Simulation summary

Within r2SCAN meta-GGA, AlNbTiC (P-3m1, #164) (uniaxially strained by +1.2% along [0001]) is found to have an atomic volume of 14.3 A^3/atom.
InScAl2N4 (R3m, #160) was studied in PET-OMAD-S (machine-learned potential), where its atomic volume equals 10.1 A^3/atom.
Ba2MnHgS4 (P4/mmm) (no spin) was studied in DFT (PBE), where its atomic volume equals 27.7 A^3/atom.
Cd3MgSn2O8 (Pm) was studied in DFT (PBEsol), where its atomic volume equals 12.3 A^3/atom.
Within PET-OMAD-S (machine-learned potential), WTa3S8 (Cmmm, #65) is found to have an atomic volume of 19.1 A^3/atom.
Within PET-OMat-S (machine-learned potential), Zn2AuIrGe2 (R3m, #160) is found to have an atomic volume of 18.5 A^3/atom.
WCaBa2O6 (I4/m, #87) was studied in DFT-LDA, where its atomic volume equals 14.1 A^3/atom. Measurements on it find a volume of 14.81 Å³/atom (diffraction).
Within r2SCAN+rVV10, GeZr4O10 (I4/mmm, #139) (under an applied pressure of 12 GPa) is found to have an atomic volume of 10.2 A^3/atom.
MnFeCo3Ni3 (P4mm) (+3% uniaxial strain along [001]) was studied in MEAM (force field), where its atomic volume equals 11.3 A^3/atom.
Within DFT-LDA, In4PAs2Sb (Pm, #6) is found to have an atomic volume of 28.2 A^3/atom.
Within GFN1-xTB (tight binding), ordered GaP0.25As0.75 (Pc, #7) (biaxially strained by +2% in the (010) plane) is found to have an atomic volume of 24.3 A^3/atom.
ZrSiC2 (R3m, #160) (uniaxially strained by +1.5% along [0001]) was studied in PET-MAD-S 1.6+D3(BJ) (machine-learned potential), where its atomic volume equals 13.3 A^3/atom.
Within GFN1-xTB (tight binding), Ga4NPAs2 (P-42m) (Imm2 order with 100% unlike pairs) is found to have an atomic volume of 20.5 A^3/atom.
NbSiC2 (P6_3mc, #186) was studied in AM05, where its atomic volume equals 12.1 A^3/atom.
Within PET-OMAD-S+D3(BJ) (machine-learned potential), ordered Sn0.5Si0.5O2 (P2, #3) (uniaxially strained by -1.5% along [010]) is found to have an atomic volume of 13.2 A^3/atom.
HgCdSTe (Pmm2, #25) (biaxially strained by +1% in the (001) plane) was studied in PET-MAD-S 1.6 (machine-learned potential), where its atomic volume equals 30.3 A^3/atom.
Within DFT (PBEsol), SnSi2CGe2 (P3m1) (-1% uniaxial strain along [0001]) is found to have an atomic volume of 19.4 A^3/atom.
Within DFT (PBEsol), TaTi3HfN5 (R3m, #160) is found to have an atomic volume of 10.0 A^3/atom.
Within r2SCAN+D3(BJ)-ATM, GaAlSc2N4 (Cm, #8) is found to have an atomic volume of 10.1 A^3/atom.
Within DFT (PBE), InGa2AlSb2As2 (Cm) (at 1 GPa) is found to have an atomic volume of 27.7 A^3/atom.
Within DFT (PBEsol), ordered Sn0.5Ge0.25Si0.25 (R3m, #160) (under an applied pressure of 0.5 GPa) is found to have an atomic volume of 27.4 A^3/atom.
Sr2RuFeO6 (P4/mmm) was studied in DFT (PBEsol), where its atomic volume equals 11.5 A^3/atom.
Within PET-MAD-S 1.6 (machine-learned potential), Cu3CsS2 (P-3m1, #164) is found to have an atomic volume of 27.0 A^3/atom.
Within SevenNet-0+D3(BJ) (machine-learned potential), Hf2BaSrO6 (P4/mmm, #123) is found to have an atomic volume of 14.3 A^3/atom.
Al5B2N7 (R3m) was studied in DFT (PBEsol), where its atomic volume equals 9.2 A^3/atom.
ordered Mg0.25Zn0.75O (Cm, #8) was studied in rigid-ion Morse (force field), where its atomic volume equals 11.7 A^3/atom.
Li2Rb2TeSe3 (P3m1, #156) (under an applied pressure of 0.5 GPa) was studied in DFT (PBE), where its atomic volume equals 31.8 A^3/atom.
BiCuO2 (R-3m, #166) was studied in WC, where its atomic volume equals 13.1 A^3/atom.
WAg (Pm-3m) (at 4 GPa) was studied in MACE-MPA-0 (machine-learned potential), where its atomic volume equals 16.4 A^3/atom.
wurtzite ZnSe was studied in DFT-LDA, where its atomic volume equals 22.3 A^3/atom. Experiment gives it a volume of 22.39 Å³/atom (diffraction).
Sn4SiGe5 (Imm2) (+1.5% biaxial strain in the (001) plane) was studied in DFT (PBE), where its atomic volume equals 28.9 A^3/atom.
Within DFT (PBE), Ga4AsBi3 (Amm2, #38) is found to have an atomic volume of 31.0 A^3/atom.